AlB₃N₄ (P4̄m2, tetragonal) by r²SCAN => formation energy from the elements -1.15 eV/atom
K₅AuO₂Te (P4/mmm, tetragonal) by MVS (remark: doubtful) => harmonic average of the effective mass of holes over crystal directions 2.341 m0
Cu₂HgGeS₂Se₂ (Fmm2, orthorhombic) by B1WC => theoretical band-gap energy 0.82 eV
silver indium telluride (AgInTe₂) (R3m, rhombohedral) by LDA => incompressibility 48 GPa [measured: AgInTe2 (I-42d): bulk modulus 34.01 GPa (powder)]
L10 NbIr, +1.6% (110) biaxial strain by PET-OMAD-S (machine-learned potential) => average volume per atom 15.7 Å³/atom [measured: unstrained NbIr (P4/mmm): volume 15.65 Å³/atom (diffraction)]
Si7C (Pmm2), -0.8% uniaxial strain along [100] by r²SCAN => distance from silicon to the furthest atom in its first coordination sphere 2.403 Å, average strain perpendicular to the loading direction 0.132 %
Ga5As3Sb2 (Imm2) by PBEsol => lowest zone-centre optic mode frequency (negative when imaginary) 47.61 1/cm, directionally averaged lattice thermal conductivity κL at room temperature 15.69 W/mK, direction-averaged lattice contribution to the thermal conductivity at room temperature with every element isotopically pure 15.91 W/mK
Mg2CdO3 (P-3m1), at 6 GPa by PBEsol => lowest zone-centre optic mode frequency (negative when imaginary) 134.0 1/cm, directionally averaged lattice thermal conductivity κL at room temperature 12.10 W/mK, κL perpendicular to c at room temperature 13.38 W/mK, direction-averaged lattice contribution to the thermal conductivity at room temperature with every element isotopically pure 12.56 W/mK
Cs2CaCdBr6 (Fm-3m) by r²SCAN+rVV10 (remark: doubtful: it includes the strain energy of another functional's geometry) => formation energy from the elements -2.04 eV/atom
ZrTiN₂O (C2/m, monoclinic) by PBEsol (remark: doubtful) => electron effective mass m* 0.91 m0
In₄AuSb₅ (Imm2, orthorhombic) by LDA => DOS within ~0.4 eV of EF 0.423 states/eV per atom
Li₃ReO₄ (I4̄2m, tetragonal), under 10 GPa by evGW0@r²SCAN => theoretical direct band gap 2.346 eV